Calculated properties

We ran DFT-r2SCAN on the (010) surface of VCoNi2Si5 [Imm2] (7.6 Å film) and found that its density of states within about 0.2 eV of the Fermi level is 0.389 states/eV per atom.

When a neutral niobium-on-scandium antisite (NbSc) in Sc6NbO12 [No. 148] (38-atom cell, μ_i = μ_i(pure element)) is calculated with DFT-PBEsol, the formation energy is -2.8 eV.

We ran DFT-HSE06 on a (100) film of K2NaScF6 (~12 Å thick, outermost F replaced by H) and found that its calculated smallest direct gap is 4.260 eV.

When the (010) surface of Ca2ZnNAs [P21/m] (3.8 Å film) is calculated with DFT-HSE06, the surface energy is 0.9 J/m2.

We ran BLYP on a (100)-oriented surface of MgSc2Au2 [No. 127] (11.5 Å thin film) (remark: doubtful: the cells may differ in a second way, such as a distortion that only some of them made, so their differences needn't come from the stated change) and found that its density of states within about 0.2 eV of the Fermi level is 0.778 states/eV per atom.

When a (001)-oriented surface of Pd8InSn2 [No. 71] (6.1 Å thin film) is calculated with DFT-HSE06, the work function is 4.9 eV.

We ran B1WC on Sb2Te3Se2 [No. 8] (remark: doubtful) and found that its calculated band gap is 0.7 eV.

When a neutral missing gallium atom (VGa) (site 3 of 4) in Ga4B3As7 [No. 8] (42 atoms per supercell) is calculated with r²SCAN+D3(BJ)-ATM (remark: doubtful), the net spin moment of the cell is 0.443 μB and the largest spin moment on one atom is 0.102 μB.

We ran PET-MAD-S 1.6 (machine-learned potential) on TiTa2Si2Ge4 [No. 5] and found that its volume is 15 Å³/atom.

When the (101) surface of Ti4Ru5Sn [P4/mmm] (9.0 Å film) is calculated with vdW-DF-cx, the work function is 3.3 eV.

When Rh8Pt [I4/mmm] is calculated with DFT-r2SCAN, the calculated band gap is 0.0 eV.

We ran N12-SX on a (010)-oriented surface of FeAsTe [No. 14] (9.1 Å thin film) and found that its calculated smallest direct gap is 1.148 eV.

We ran DFT-PBEsol on a (0001)-oriented surface of CmCl3 [No. 176] (8.2 Å thin film) and found that its net magnetic moment is 1.8 μB/atom.

Measurements on undoped SnB2O3F2 (P31m) find a band gap of 5.1 eV (powder, UV-vis reflectance). We ran DFT-HSE06 on Al substituting for Sn in SnB2O3F2 [P31m] (1 in 8) and found that its calculated widest gap near the Fermi level is 2.991 eV, its calculated gap between filled and empty levels is 2.991 eV, its net spin moment of the cell is 1 μB and its largest spin moment on one atom is 0.194 μB.

When the (0001) surface of MnFe4 [R-3m] (8.0 Å film) is calculated with DFT-HSE06 (remark: doubtful: it includes the strain energy of another functional's geometry), the surface energy is 2.4 J/m2.

When substitutional nitrogen on the oxygen site (NO) in BiSeO [No. 139] (1 in every 10 substituted) is calculated with DFT-r2SCAN (remark: doubtful: the moment doesn't fit the electron count, so bands are partly filled on this k-mesh), the net spin moment of the cell is 0.775 μB and the largest spin moment on one atom is 0.076 μB.

We ran DFT-PBEsol on Ba2Pt2In [C2/c] and found that its volume is 26 Å³/atom.

We ran mTASK on a (11-20)-oriented surface of LuBiO2 [No. 166] (5.1 Å thin film) and found that its density of states within about 0.2 eV of the Fermi level is 0.116 states/eV per atom.

When the (001) surface of Pt2Cu [Pnma] (4.1 Å film) is calculated with DFT-HSE06, the density of states within about 0.2 eV of the Fermi level is 0.803 states/eV per atom.

When a neutral missing tantalum atom (VTa) (3-fold site) in Ta4B3Sn [No. 194] (48-atom cell, μ_i = μ_i(pure element)) is calculated with SevenNet-0 (machine-learned potential), the formation energy is 3.0 eV.

We ran DFT-PBEsol on Zr2RuRh [No. 38] and found that its formation energy is -0.7 eV/atom.

We ran DFT-PBEsol on a (001)-oriented surface of Ta2WGe3Si3 [No. 5] (19.8 Å thin film) and found that its surface energy is 2.1 J/m2.

We ran DFT-r2SCAN on La2BiTe [No. 141] and found that its volume is 36 Å³/atom.

When a (11-20)-oriented surface of CaLaAsSe [No. 160] (10.7 Å thin film) is calculated with optB88-vdW, the calculated smallest direct gap is 0.506 eV.

When Sr2TaNbO6 [No. 123] is calculated with DFT-r2SCAN, the density of states within about 0.4 eV of the Fermi level is 0.245 states/eV per atom.

When a (11-20)-oriented surface of KNaHg2Br6 [No. 148] (3.6 Å thin film) is calculated with DFT-PBEsol, the electron affinity is 3.6 eV.

As measured, Ga0.25Al0.75As (alloy, F-43m) has a band gap of 2.0 eV (300 K, indirect, Schottky barrier photoresponse). We ran DFT-r2SCAN on GaAl3As4 [No. 156] and found that its calculated widest gap near the Fermi level is 1.512 eV and its calculated gap between filled and empty levels is 1.512 eV.

When Ca2Ga2O5 [Ima2] is calculated with HSEsol, the calculated widest gap near the Fermi level is 4.106 eV and the calculated gap between filled and empty levels is 4.106 eV.

We ran HSE12 on a (11-20) film of Ga4N3P (about 8 Å thick (on the ordered crystal's own axes), with As for the outermost P) and found that its ionization energy is 5.3 eV.

We ran evGW0@r²SCAN on a neutral missing magnesium atom (VMg) in MgIn2SnO6 [No. 146] (40 atoms per supercell) and found that its calculated widest gap near the Fermi level is 1.699 eV.

We ran DFT-PBEsol on YMoN3 [No. 11] and found that its mean electron effective mass is 0.79 m_e.

When substitutional gallium on the gold site (GaAu) (site 3 of 4) in PdAu9Ag2 [No. 123] (1 in every 36 substituted) is calculated with PET-MAD-S 1.6 (machine-learned potential), the substitution energy is -0.2 eV.